When an antifluorite Mg2Si(111) slab (atoms: as cut) is calculated with r2SCAN+rVV10, the depth of the valence band maximum below the vacuum level in semilocal DFT is 2.98 eV and the electron affinity (semilocal DFT) is 2.58 eV.
We ran r2SCAN+rVV10 on an O6ScY3(111) slab [Ia-3] and found that its depth of the valence band maximum below the vacuum level in semilocal DFT is 6.23 eV and its electron affinity (semilocal DFT) is 1.96 eV.
We ran r2SCAN+rVV10 on a C3Ca2MgO9(10-14) slab [P-3c1] and found that its depth of the valence band maximum below the vacuum level in semilocal DFT is 6.68 eV and its electron affinity (semilocal DFT) is 1.07 eV.
We ran r2SCAN+rVV10 on an O2Rb2SSn(110) slab [Cmcm] (atoms: as cut, against: Si) and found that its depth of the valence band maximum below the vacuum level in semilocal DFT is 3.11 eV and its electron affinity (semilocal DFT) is 0.35 eV.
When a CaO3Si(10-2) slab [P21/c] is calculated with r2SCAN meta-GGA, the depth of the valence band maximum below the vacuum level in semilocal DFT is 6.48 eV and the electron affinity (semilocal DFT) is 0.77 eV.
We ran r2SCAN meta-GGA on the (10-14) surface of CaZrN2 [R-3m] (atoms: as cut) and found that its depth of the valence band maximum below the vacuum level in semilocal DFT is 3.82 eV and its electron affinity (semilocal DFT) is 2.99 eV.
We ran r2SCAN+rVV10 on a Ba5Nb4O15(0001) slab [P-3m1] (atoms: as cut) and found that its depth of the valence band maximum below the vacuum level in semilocal DFT is 4.17 eV and its electron affinity (semilocal DFT) is 0.98 eV.
We ran r2SCAN+rVV10 on an Ag2CdSiTe4(102) slab [I-4] (remark: a learned potential puts a cut that couldn't be used 0.07 J/m² lower) and found that its depth of the valence band maximum below the vacuum level in semilocal DFT is 5.36 eV and its electron affinity (semilocal DFT) is 4.33 eV.
When a P5Sc(100) slab [P21/m] (atoms: as cut, against: InP) is calculated with r2SCAN+rVV10, the depth of the valence band maximum below the vacuum level in semilocal DFT is 2.64 eV and the electron affinity (semilocal DFT) is 2.28 eV.
We ran r2SCAN+rVV10 on an AsNaZn(100) slab [P4/nmm] (against: CdTe) and found that its depth of the valence band maximum below the vacuum level in semilocal DFT is 3.96 eV and its electron affinity (semilocal DFT) is 3.01 eV.
We ran r2SCAN meta-GGA on a BaO6PbTi2(100) slab [Amm2] (remark: from the mean of two faces 2.4 eV apart) and found that its depth of the valence band maximum below the vacuum level in semilocal DFT is 4.88 eV and its electron affinity (semilocal DFT) is 2.61 eV.
We ran r2SCAN+rVV10 on a Bi2Mg4O9(10-10) slab [P-3c1] and found that its depth of the valence band maximum below the vacuum level in semilocal DFT is 6.89 eV and its electron affinity (semilocal DFT) is 5.02 eV.
When the (110) surface of ErBiO3 [Ibca] (against: water) is calculated with r2SCAN+rVV10 (remark: 4f levels left out), the depth of the valence band maximum below the vacuum level in semilocal DFT is 4.75 eV and the electron affinity (semilocal DFT) is 2.16 eV.
We ran r2SCAN+rVV10 on an ordered Cd0.8Zn0.2Te(132) slab [I-4] (against: Si) and found that its depth of the valence band maximum below the vacuum level in semilocal DFT is 5.50 eV and its electron affinity (semilocal DFT) is 4.22 eV.
When the (001) surface of GaSiO3 [P21] is calculated with r2SCAN+rVV10, the depth of the valence band maximum below the vacuum level in semilocal DFT is 4.18 eV and the electron affinity (semilocal DFT) is 2.92 eV.
We ran r2SCAN meta-GGA on the (100) surface of rock-salt BaS [Fm-3m] and found that its depth of the valence band maximum below the vacuum level in semilocal DFT is 4.58 eV and its electron affinity (semilocal DFT) is 2.02 eV. When BaS (cubic, Fm-3m) is measured, the ionisation energy is 4.9 eV (298 K, photoelectric threshold) and the electron affinity is 0.84 eV (800 K).
When the (0001) surface of Li4Hf3S8 [R-3m] (against: Si) is calculated with r2SCAN+rVV10, the depth of the valence band maximum below the vacuum level in semilocal DFT is 4.02 eV and the electron affinity (semilocal DFT) is 3.04 eV.
When a Ga8O14Si(100) slab [Pmc21] (atoms: as cut) is calculated with r2SCAN meta-GGA, the depth of the valence band maximum below the vacuum level in semilocal DFT is 6.43 eV and the electron affinity (semilocal DFT) is 3.52 eV.
We ran r2SCAN+rVV10 on a CuGaSTe(101) slab [I212121] (remark: from the mean of two faces 0.4 eV apart) and found that its depth of the valence band maximum below the vacuum level in semilocal DFT is 5.06 eV and its electron affinity (semilocal DFT) is 4.37 eV.
We ran r2SCAN+rVV10 on a hexagonal GaN(10-10) slab (atoms: as cut, against: CdTe) and found that its depth of the valence band maximum below the vacuum level in semilocal DFT is 5.86 eV and its electron affinity (semilocal DFT) is 3.54 eV. Experiment gives it an electron affinity of 4.06 eV ((10-10) face, scanning tunnelling spectroscopy in vacuum). Experiment gives GaN (P63mc) an ionisation energy of 7.5 eV (p-type; sum of electron affinity and band gap).
We ran r2SCAN+rVV10 on a BaMgO5Y2(100) slab [Pnma] (remark: about 0.5 eV less on a face of like energy) and found that its depth of the valence band maximum below the vacuum level in semilocal DFT is 4.96 eV and its electron affinity (semilocal DFT) is 0.96 eV.
When a MgTe(110) slab [F-43m] is calculated with r2SCAN+rVV10, the depth of the valence band maximum below the vacuum level in semilocal DFT is 6.13 eV and the electron affinity (semilocal DFT) is 3.03 eV.
We ran r2SCAN+rVV10 on an AlKO2(111) slab [Fd-3m] (atoms: as cut) and found that its depth of the valence band maximum below the vacuum level in semilocal DFT is 5.52 eV and its electron affinity (semilocal DFT) is 1.85 eV.
When a CdSb-type AsZn(001) slab (against: GaAs) is calculated with r2SCAN+rVV10 (remark: about 0.4 eV less on a face of like energy), the depth of the valence band maximum below the vacuum level in semilocal DFT is 4.69 eV and the electron affinity (semilocal DFT) is 4.09 eV.
When an O5Sr2W(001) slab [Pnma] is calculated with r2SCAN+rVV10 (remark: the crystal distorts in a learned potential), the depth of the valence band maximum below the vacuum level in semilocal DFT is 4.39 eV and the electron affinity (semilocal DFT) is 1.05 eV.
We ran r2SCAN meta-GGA on a CaCuFSe(100) slab [P4/nmm] and found that its depth of the valence band maximum below the vacuum level in semilocal DFT is 3.88 eV and its electron affinity (semilocal DFT) is 2.05 eV.
When the (1-11) surface of BiNiO(AsO4) [P-1] is calculated with r2SCAN+U+rVV10, the depth of the valence band maximum below the vacuum level in semilocal DFT is 7.16 eV and the electron affinity (semilocal DFT) is 3.62 eV.
We ran r2SCAN+rVV10 on the (100) surface of Hg2CdSeS2 [Cmc21] (atoms: as cut) and found that its depth of the valence band maximum below the vacuum level in semilocal DFT is 5.55 eV and its electron affinity (semilocal DFT) is 5.30 eV.
When a BaO3Zn2(011) slab [Immm] is calculated with r2SCAN meta-GGA (remark: about 1.4 eV more on a face of like energy), the depth of the valence band maximum below the vacuum level in semilocal DFT is 3.11 eV and the electron affinity (semilocal DFT) is 1.01 eV.
When an Al4CO4(100) slab [Cmc21] is calculated with r2SCAN+rVV10, the depth of the valence band maximum below the vacuum level in semilocal DFT is 6.75 eV and the electron affinity (semilocal DFT) is 2.49 eV.
We ran r2SCAN+rVV10 on a CdKNdTe3(100) slab [Cmcm] (atoms: as cut, against: water) (remark: a learned potential puts a cut that couldn't be used 0.06 J/m² lower; 4f levels left out) and found that its depth of the valence band maximum below the vacuum level in semilocal DFT is 4.43 eV and its electron affinity (semilocal DFT) is 2.90 eV.
When an AgGaS3Zn(110) slab [I-42d] is calculated with r2SCAN+rVV10, the depth of the valence band maximum below the vacuum level in semilocal DFT is 6.08 eV and the electron affinity (semilocal DFT) is 4.38 eV.